crystal	space group	system	experimental value	functional	remark	result
blue gold (In2Au)	-	-	melting point = 814 K	PBEsol	-	near-Fermi-level density of states (DOS, window half-width ≈ 0.2 eV) 0.347 states/eV per atom; average Fermi velocity 11.42 10⁵ m/s; melting point 718.1 K
Ca2MgPdCu	Imm2	-	-	PBE	-	near-Fermi-level density of states (DOS, window half-width ≈ 0.2 eV) 0.541 states/eV per atom
In2Ca	P6_3/mmc	(0001) in-plane biaxial strain of +2.4%	-	r2SCAN	-	near-Fermi-level density of states (DOS, window half-width ≈ 0.2 eV) 0.152 states/eV per atom; strain energy Es 10.90 meV atom⁻¹; ⟨σ∥⟩ (tension positive) 2.561 GPa
gamma-Nb4N3	I4/mmm	-	-	r2SCAN	-	near-Fermi-level density of states (DOS, window half-width ≈ 0.2 eV) 0.373 states/eV per atom
PbSi3C2Ge2	P3m1	-	-	LDA	-	near-Fermi-level density of states (DOS, window half-width ≈ 0.2 eV) 0.175 states/eV per atom
TiAgCo2	P-6m2	-	-	WC	-	near-Fermi-level density of states (DOS, window half-width ≈ 0.2 eV) 0.847 states/eV per atom; average Fermi velocity 3.139 10⁵ m/s; spin polarization near EF -7.25 %; largest atomic spin magnetic moment 0.649 Bohr magnetons
HfLuMg6	P-6m2	-	-	PBE	-	near-Fermi-level density of states (DOS, window half-width ≈ 0.2 eV) 0.620 states/eV per atom
MoTe2	-	sheet, +6% uniaxial strain along a shortest lattice vector, other dimensions held	-	LDA (VWN)	doubtful	near-Fermi-level density of states (DOS, window half-width ≈ 0.2 eV) 0.173 states/eV per atom
Ru2Ti2CN	I-4m2	-	-	PBEsol	-	near-Fermi-level density of states (DOS, window half-width ≈ 0.2 eV) 0.715 states/eV per atom
NbMoN2	P-6m2	uniaxial strain ∥ [0001]: +1.6%, transverse dimensions constant	-	PBE	-	near-Fermi-level density of states (DOS, window half-width ≈ 0.2 eV) 0.506 states/eV per atom; average Fermi velocity 3.594 10⁵ m/s; strain energy Es 4.797 meV atom⁻¹; applied uniaxial stress (σ > 0 for tension) 9.268 GPa
Pt2Sb	P4/nmm	-	-	PBEsol	-	near-Fermi-level density of states (DOS, window half-width ≈ 0.2 eV) 0.481 states/eV per atom
Al3Cu3Ir2	P-6m2	-	-	r2SCAN	-	near-Fermi-level density of states (DOS, window half-width ≈ 0.2 eV) 0.389 states/eV per atom
ordered Ta0.25Nb0.75C	C2/m	at 1.5 GPa	-	PBEsol	-	near-Fermi-level density of states (DOS, window half-width ≈ 0.2 eV) 0.353 states/eV per atom
NbZr2C	P6_3/mmc	-	-	PBEsol	-	near-Fermi-level density of states (DOS, window half-width ≈ 0.2 eV) 0.909 states/eV per atom
Fe2V3Nb3	R3m	-	-	revPBE	-	near-Fermi-level density of states (DOS, window half-width ≈ 0.2 eV) 0.807 states/eV per atom
Pb3Si2C3	P3m1	at the lattice parameters of Ge3Si2C3	-	LDA	-	near-Fermi-level density of states (DOS, window half-width ≈ 0.2 eV) 0.154 states/eV per atom
Mo3TiN2	Imm2	shear strain of +1.5% between the [010] and [100] directions	-	PBEsol	-	near-Fermi-level density of states (DOS, window half-width ≈ 0.2 eV) 0.384 states/eV per atom; strain energy Es 1.372 meV atom⁻¹; tangential stress 2.521 GPa
ReMoSe3S	-	2D slab	-	PBE	-	near-Fermi-level density of states (DOS, window half-width ≈ 0.2 eV) 0.449 states/eV per atom
ordered NiSi0.25Ge0.75	Pm	uniaxial strain ∥ [100]: +1.5%, transverse dimensions constant	-	LDA	-	near-Fermi-level density of states (DOS, window half-width ≈ 0.2 eV) 0.298 states/eV per atom
Cu5Pd	C2/m	-	-	PBE+SOC	-	near-Fermi-level density of states (DOS, window half-width ≈ 0.2 eV) 0.314 states/eV per atom
Co6MoTa	P4/mmm	-	-	r2SCAN	-	near-Fermi-level density of states (DOS, window half-width ≈ 0.2 eV) 0.828 states/eV per atom
CuBSi	P6_3/mmc	-	-	PBEsol	-	near-Fermi-level density of states (DOS, window half-width ≈ 0.2 eV) 0.163 states/eV per atom
InBSb2	P-4m2	-	-	PBE	doubtful	near-Fermi-level density of states (DOS, window half-width ≈ 0.2 eV) 0.118 states/eV per atom
L12 Ru3Nb	-	at 2.5 GPa	-	r2SCAN+rVV10	-	near-Fermi-level density of states (DOS, window half-width ≈ 0.2 eV) 1.031 states/eV per atom; average Fermi velocity 5.241 10⁵ m/s